PBE gives B20 PtAl (under 1.5 GPa) a density of states within about 0.2 eV of the Fermi level of 0.164 states/eV per atom. PBEsol predicts that Ti2NbMoN4 (Cmmm) has a density of states within about 0.2 eV of the Fermi level of 0.485 states/eV per atom, a shear modulus (Hill average) of 154.4 GPa, a Young's modulus (Hill average) of 399.9 GPa, a Poisson's ratio (Hill average) of 0.295, a longitudinal speed of sound in a polycrystal of 8.559 km/s and a transverse speed of sound in a polycrystal of 4.618 km/s. LDA gives TaVC2 (P-6m2) a density of states within about 0.2 eV of the Fermi level of 0.561 states/eV per atom and a mean Fermi velocity of 4.543 10⁵ m/s. PBEsol predicts that MoSiC2 (P-4m2) has a density of states within about 0.2 eV of the Fermi level of 0.674 states/eV per atom, a mean Fermi velocity of 3.856 10⁵ m/s, a shear modulus (Hill average) of 56.29 GPa, a Young's modulus (Hill average) of 155.4 GPa, an elastic constant C11 of 317.7 GPa and an elastic constant C12 of 121.8 GPa. LDA predicts that PtCu3 (Pmmm) has a density of states within about 0.2 eV of the Fermi level of 0.334 states/eV per atom, a mean Fermi velocity of 7.037 10⁵ m/s, a Drude plasma energy (mean over directions) of 6.590 eV and a resistivity times mean free path, ρλ (mean over directions) of 9.243 10⁻¹⁶ Ω m². PBEsol gives Nb3Au (Pm-3n) (same cell size and shape as Nb3Ga) a density of states within about 0.2 eV of the Fermi level of 1.326 states/eV per atom. PBE gives Ta3NbC4 (P4/mmm) a density of states within about 0.2 eV of the Fermi level of 0.316 states/eV per atom. PBE predicts that TiRuCN (P3m1) has a density of states within about 0.2 eV of the Fermi level of 0.468 states/eV per atom and a mean Fermi velocity of 2.981 10⁵ m/s. r2SCAN gives AlB2-type scandium diboride (under 20 GPa) a density of states within about 0.2 eV of the Fermi level of 0.264 states/eV per atom and a mean Fermi velocity of 6.566 10⁵ m/s. r2SCAN gives HfMoTi2N4 (I-4m2) a density of states within about 0.2 eV of the Fermi level of 0.566 states/eV per atom. PBEsol predicts that Mg3InC (Pm-3m) has a density of states within about 0.2 eV of the Fermi level of 0.320 states/eV per atom, a shear modulus (Hill average) of 42.17 GPa, a Young's modulus (Hill average) of 104.1 GPa, an elastic constant C11 of 120.5 GPa, an elastic constant C12 of 37.63 GPa and an elastic constant C44 of 42.66 GPa. r2SCAN predicts that 4H-Au (P63/mmc) has a density of states within about 0.2 eV of the Fermi level of 0.269 states/eV per atom and a mean Fermi velocity of 14.18 10⁵ m/s. PBE gives AgIn (P-3m1) (remark: doubtful) a density of states within about 0.2 eV of the Fermi level of 0.298 states/eV per atom and a mean Fermi velocity of 10.45 10⁵ m/s. PBEsol predicts that SnAl2C2 (P-3m1) has a density of states within about 0.2 eV of the Fermi level of 0.232 states/eV per atom. PBEsol gives hexagonal WC (P-6m2) a density of states within about 0.2 eV of the Fermi level of 0.146 states/eV per atom, a shear modulus (Hill average) of 295.3 GPa, a Young's modulus (Hill average) of 714.5 GPa, an elastic constant C11 of 735.5 GPa, an elastic constant C12 of 247.0 GPa and an elastic constant C13 of 189.4 GPa. As measured, it has a shear modulus of 282 GPa (hexagonal), a Young's modulus of 720 GPa (hexagonal), a C11 of 720 GPa (single crystal), a C12 of 254 GPa (single crystal) and a C13 of 267 GPa (single crystal). PW91 gives niobium (uniaxially strained by -2% along [110]) a density of states within about 0.2 eV of the Fermi level of 1.522 states/eV per atom and a mean Fermi velocity of 5.551 10⁵ m/s. BLYP predicts that B1 lanthanum phosphide (under 8 GPa) (remark: doubtful) has a density of states within about 0.2 eV of the Fermi level of 0.096 states/eV per atom. r2SCAN predicts that 3R-calcium disilicide (R-3m) has a density of states within about 0.2 eV of the Fermi level of 0.189 states/eV per atom, a mean Fermi velocity of 4.025 10⁵ m/s, a Drude plasma energy (mean over directions) of 2.074 eV, a Drude plasma energy (in the basal plane) of 1.809 eV, a Drude plasma energy (along c) of 2.521 eV and a resistivity times mean free path, ρλ (mean over directions) of 50.16 10⁻¹⁶ Ω m². LDA predicts that ZrV2C3 (I4/mmm) (same cell size and shape as ZrTa2C3) has a density of states within about 0.2 eV of the Fermi level of 0.676 states/eV per atom. RPBE predicts that kotulskite (PdTe) (P63/mmc) (+1.5% biaxial strain in the (0001) plane, other dimensions held) has a density of states within about 0.2 eV of the Fermi level of 0.504 states/eV per atom and a mean Fermi velocity of 5.956 10⁵ m/s. r2SCAN predicts that WMoGe2Si2 (P4/mmm) has a density of states within about 0.2 eV of the Fermi level of 0.099 states/eV per atom, a shear modulus (Hill average) of 177.2 GPa, a Young's modulus (Hill average) of 412.0 GPa, an elastic constant C11 of 393.0 GPa, an elastic constant C12 of 110.9 GPa and an elastic constant C13 of 89.60 GPa. optB88-vdW predicts that InCu2Sb (P-6m2) has a density of states within about 0.2 eV of the Fermi level of 0.338 states/eV per atom and a mean Fermi velocity of 9.424 10⁵ m/s. PBEsol predicts that α-nickel(II) sulfide (under 10 GPa) has a density of states within about 0.2 eV of the Fermi level of 0.574 states/eV per atom, a mean Fermi velocity of 3.770 10⁵ m/s, a Drude plasma energy (mean over directions) of 4.734 eV, a Drude plasma energy (in the basal plane) of 4.096 eV, a Drude plasma energy (along c) of 5.801 eV and a resistivity times mean free path, ρλ (mean over directions) of 10.52 10⁻¹⁶ Ω m². r2SCAN gives bcc sodium a density of states within about 0.2 eV of the Fermi level of 0.449 states/eV per atom, a mean Fermi velocity of 11.00 10⁵ m/s, a shear modulus (Hill average) of 2.85 GPa, a Young's modulus (Hill average) of 7.62 GPa, an elastic constant C11 of 8.71 GPa and an elastic constant C12 of 7.18 GPa. In the lab, it shows a shear modulus of 2.53 GPa (bcc, 298 K), a Young's modulus of 6.8 GPa (bcc), a C11 of 7.39 GPa (bcc, single crystal) and a C12 of 6.1 GPa (single crystal, 300 K). TPSS predicts that TaRuN (P4/nmm) has a density of states within about 0.2 eV of the Fermi level of 0.635 states/eV per atom. rev-vdW-DF2 predicts that AlB2-type niobium diboride (P6/mmm) has a density of states within about 0.2 eV of the Fermi level of 0.346 states/eV per atom and a mean Fermi velocity of 8.188 10⁵ m/s. LDA gives Nb2VN3 (P-6m2) a density of states within about 0.2 eV of the Fermi level of 0.153 states/eV per atom. PW91 predicts that ruthenium dioxide (P42/mnm) (biaxial ε_∥ = +2%, (001) plane) has a density of states within about 0.2 eV of the Fermi level of 0.640 states/eV per atom. LDA predicts that A15 Ta3Si (Pm-3n) has a density of states within about 0.2 eV of the Fermi level of 1.059 states/eV per atom. PBEsol gives LiCu2Ge (Fm-3m) a density of states within about 0.2 eV of the Fermi level of 0.230 states/eV per atom, a mean Fermi velocity of 10.84 10⁵ m/s, a shear modulus (Hill average) of 45.93 GPa, a Young's modulus (Hill average) of 120.1 GPa, an elastic constant C11 of 125.5 GPa and an elastic constant C12 of 93.49 GPa. PBEsol gives YCu (Pm-3m) a density of states within about 0.2 eV of the Fermi level of 0.582 states/eV per atom, a mean Fermi velocity of 5.840 10⁵ m/s, a shear modulus (Hill average) of 37.84 GPa, a Young's modulus (Hill average) of 97.65 GPa, an elastic constant C11 of 123.3 GPa and an elastic constant C12 of 54.75 GPa. In the lab, it shows a C11 of 116 GPa and a C12 of 47.7 GPa. PBEsol gives TiAg3 (I4/mmm) a density of states within about 0.2 eV of the Fermi level of 0.804 states/eV per atom, a mean Fermi velocity of 2.925 10⁵ m/s, a spin polarisation near the Fermi level of 14.37 % and a largest spin moment on one atom of 0.345 μB.